{"formula": "AlSb", "case": "under biaxial strain of +0.8% in the (110) plane", "xc": "DFT (r2SCAN)", "remark": "without LO-TO splitting", "highest zone-center phonon frequency [cm⁻¹]": 313, "measured": "unstrained AlSb (F-43m): highest zone-centre phonon = 319 cm⁻¹ (infrared reststrahlen reflectivity)"}
{"formula": "LiAuCa", "sg": "Imm2", "case": "pressure: 6 GPa", "xc": "DFT (LDA)", "remark": "without LO-TO splitting", "highest zone-center phonon frequency [cm⁻¹]": 450}
{"formula": "Al2PAsO8", "sg": "Cmmm", "case": "under +2.4% shear between [001] and [100]", "xc": "DFT (r2SCAN)", "remark": "without LO-TO splitting", "highest zone-center phonon frequency [cm⁻¹]": 896}
{"formula": "IrKS2", "sg": "R-3m", "xc": "PET-OMat-S (machine-learned potential)", "remark": "without LO-TO splitting", "highest zone-center phonon frequency [cm⁻¹]": 330}
{"formula": "Al2O3", "sg": "Cmc21", "case": "under biaxial strain of +1% in the (001) plane", "xc": "DFT-PBEsol", "remark": "without LO-TO splitting", "highest zone-center phonon frequency [cm⁻¹]": 1023, "measured": "unstrained Al2O3 (corundum, R-3c): highest zone-centre phonon = 751 cm⁻¹ (ceramic, Raman backscattering)"}
{"formula": "PbSnCa6NF", "sg": "F-43m", "xc": "DFT (r2SCAN)", "remark": "without LO-TO splitting", "highest zone-center phonon frequency [cm⁻¹]": 430}
{"formula": "Al5In2P3As4", "sg": "R3m", "xc": "DFT-PBEsol", "remark": "without LO-TO splitting", "highest zone-center phonon frequency [cm⁻¹]": 446}
{"formula": "Cu6Te3Se", "sg": "R3", "xc": "DFT-PBEsol", "remark": "without LO-TO splitting", "highest zone-center phonon frequency [cm⁻¹]": 234}
{"formula": "SnCuZr", "sg": "P63mc", "xc": "hybrid DFT (HSE06)", "remark": "without LO-TO splitting", "highest zone-center phonon frequency [cm⁻¹]": 214}
{"formula": "ZrS3", "sg": "P21/m", "case": "uniaxial strain ε = +2.25% along [100]", "xc": "GFN1-xTB (tight binding)", "remark": "doubtful: it relaxed to a cell whose proportions differ from the given one's by over 8%; without LO-TO splitting", "highest zone-center phonon frequency [cm⁻¹]": 497, "measured": "unstrained ZrS3 (P21/m): highest zone-centre phonon = 529 cm⁻¹ (298 K, Ag mode, Raman)"}
{"formula": "Mo3Nb2Ti", "sg": "Cmm2", "case": "under biaxial strain of +2.4% in the (100) plane", "xc": "DFT (r2SCAN)", "remark": "without LO-TO splitting", "highest zone-center phonon frequency [cm⁻¹]": 231}
{"formula": "Ga3B2P3Sb2", "sg": "R3m", "case": "under biaxial strain of -0.5% in the (0001) plane", "xc": "DFT-PBEsol", "remark": "without LO-TO splitting", "highest zone-center phonon frequency [cm⁻¹]": 681}
{"formula": "Mo2WNbSe8", "sg": "Pmm2", "xc": "rVV10", "remark": "without LO-TO splitting", "highest zone-center phonon frequency [cm⁻¹]": 310}
{"formula": "InGaSTe", "sg": "P-3m1", "case": "-1.5% biaxial strain in the (0001) plane, other dimensions held", "xc": "PET-MAD-S 1.6+D3(BJ) (machine-learned potential)", "remark": "without LO-TO splitting", "highest zone-center phonon frequency [cm⁻¹]": 302}
{"formula": "Zn3La2Sc", "sg": "P4/mmm", "xc": "PET-MAD-S 1.6 (machine-learned potential)", "remark": "without LO-TO splitting", "highest zone-center phonon frequency [cm⁻¹]": 184}
{"formula": "InAl3Sb4", "sg": "Pmm2", "xc": "DFT-PBEsol", "remark": "without LO-TO splitting", "highest zone-center phonon frequency [cm⁻¹]": 324}
{"formula": "Be3CdS3Se", "sg": "Pmm2", "case": "uniaxial strain ε = -3% along [100]", "xc": "DFT-PBEsol", "remark": "without LO-TO splitting", "highest zone-center phonon frequency [cm⁻¹]": 626}
{"formula": "AlIn4As5", "sg": "I-4m2", "xc": "DFT (LDA)", "remark": "without LO-TO splitting", "highest zone-center phonon frequency [cm⁻¹]": 346}
{"formula": "PbZnAg2Se4", "sg": "I-4", "case": "at the lattice parameters of Ag2ZnPbS4", "xc": "DFT-PBEsol", "remark": "without LO-TO splitting", "highest zone-center phonon frequency [cm⁻¹]": 267}
{"formula": "Al2Mg2S3Te2", "sg": "P-3m1", "xc": "HSE06+D3", "remark": "without LO-TO splitting", "highest zone-center phonon frequency [cm⁻¹]": 576}
{"formula": "ThNa2Sb2", "sg": "P-3m1", "xc": "PBEsol+D4+SOC", "remark": "without LO-TO splitting", "highest zone-center phonon frequency [cm⁻¹]": 182}
{"formula": "VZrSi", "sg": "P4/nmm", "xc": "HISS+SOC", "remark": "without LO-TO splitting", "highest zone-center phonon frequency [cm⁻¹]": 396}
{"formula": "TlRb3Cl4", "sg": "I4/mmm", "case": "+3% biaxial (100) strain at constant perpendicular cell length", "xc": "DFT (r2SCAN)", "remark": "without LO-TO splitting", "highest zone-center phonon frequency [cm⁻¹]": 131}
{"formula": "Hf2NbSe6", "sg": "R-3", "xc": "HSE06+D3(BJ)", "remark": "without LO-TO splitting", "highest zone-center phonon frequency [cm⁻¹]": 265}
{"formula": "AlTe", "sg": "Fm-3m", "case": "uniaxial strain ε = +1.5% along [001]", "xc": "hybrid DFT (HSE06)", "remark": "without LO-TO splitting", "highest zone-center phonon frequency [cm⁻¹]": 148}
{"formula": "HfGeS2", "sg": "R-3m", "xc": "HISS", "remark": "without LO-TO splitting", "highest zone-center phonon frequency [cm⁻¹]": 367}
{"formula": "AlInPSb", "sg": "Pmm2", "xc": "DFT-PBEsol", "remark": "without LO-TO splitting", "highest zone-center phonon frequency [cm⁻¹]": 376}
{"formula": "InMg3Ni2Rh2", "sg": "Fmmm", "case": "under biaxial strain of -1.5% in the (100) plane", "xc": "DFT (r2SCAN)", "remark": "without LO-TO splitting", "highest zone-center phonon frequency [cm⁻¹]": 355}
{"formula": "Al2Ga2P3Sb", "sg": "R3m", "xc": "GFN1-xTB (tight binding)", "remark": "without LO-TO splitting", "highest zone-center phonon frequency [cm⁻¹]": 453}
{"formula": "Fe3Co2", "sg": "C2/m", "case": "under biaxial strain of +1.2% in the (001) plane", "xc": "PET-OMat-S (machine-learned potential)", "remark": "without LO-TO splitting", "highest zone-center phonon frequency [cm⁻¹]": 273}
{"formula": "SrHSBr", "sg": "P63mc", "xc": "DFT-PBEsol", "remark": "doubtful: it relaxed to a cell whose proportions differ from the given one's by over 8%; without LO-TO splitting", "highest zone-center phonon frequency [cm⁻¹]": 2610}
{"formula": "HgMg4Se2Te3", "sg": "Imm2", "case": "at the lattice parameters of Mg4MnSe2Te3", "xc": "DFT (r2SCAN)", "remark": "without LO-TO splitting", "highest zone-center phonon frequency [cm⁻¹]": 305}